Computed values

| Formula | Symmetry | System | observed | Method | Remark | Top optical phonon [cm-1] |
|---|---|---|---|---|---|---|
| rock-salt OZn | #225 | under biaxial strain of +4.5% in the (001) plane | unstrained OZn (P63mc): highest zone-centre phonon = 551.7 cm⁻¹ (single crystal, 10 K, inelastic neutron scattering) | DFT (PBE) | without LO-TO splitting | 377 |
| AlGa$_{2}$NSb$_{2}$ | #119 | - | - | PET-MAD-S 1.6 (machine-learned potential) | without LO-TO splitting | 405 |
| Ga$_{2}$NP | #115 | under 4 GPa pressure | - | DFT (PBE) | without LO-TO splitting | 494 |
| zinc-blende GaN | - | ε$_{biax}$ = +2.4% in the (110) plane, all other strains zero | unstrained GaN (F-43m): highest zone-centre phonon = 552 cm⁻¹ | DFT (PBE) | without LO-TO splitting | 494 |
| CuSn4 | I4/mmm | - | - | PET-OMat-S (machine-learned potential) | without LO-TO splitting | 117 |
| VCr3Si4 | R3 | - | - | PET-OMat-S (machine-learned potential) | without LO-TO splitting | 466 |
| rhombohedral GeTe | - | under biaxial strain of +0.8% in the (11$\bar{2}$0) plane | unstrained GeTe (rhombohedral ferroelectric, R3m): highest zone-centre phonon = 127 cm⁻¹ (Raman scattering) | DFT-LDA | without LO-TO splitting | 141 |
| CGe$_{3}$Si$_{2}$Sn$_{2}$ | #35 | - | - | SevenNet-l3i5 (machine-learned potential) | without LO-TO splitting | 729 |
| GaInSe$_{3}$ | #194 | - | - | PET-MAD-S 1.6 (machine-learned potential) | without LO-TO splitting | 264 |
| S$_{2}$SeTe$_{3}$Zn$_{6}$ | #157 | - | - | PBEsol+D3 | without LO-TO splitting | 328 |
| ordered Cd$_{0.25}$Hg$_{0.75}$Se | #215 | ε$_{biax}$ = -1.5% in the (001) plane, all other strains zero | - | DFT-LDA | without LO-TO splitting | 199 |
| ordered Mg$_{0.5}$Zn$_{0.5}$Te | #156 | - | - | DFT-LDA | doubtful; without LO-TO splitting | 270 |
| GaP | #194 | - | GaP (zincblende, F-43m): highest zone-centre phonon = 365 cm⁻¹ (quoted experimental phonon frequency) | r2SCAN+rVV10 | without LO-TO splitting | 458 |
| LaLi$_{3}$PSb | #156 | - | - | DFT (PBE) | without LO-TO splitting | 417 |
| CdZnSe2 | R3m | +1.5% biaxial strain in the (0001) plane | - | DFT (PBEsol) | without LO-TO splitting | 209 |
| C | #227 | - | highest zone-centre phonon = 1332 cm⁻¹ (diamond, single crystal, T2g, Raman) | LAK | without LO-TO splitting | 1341 |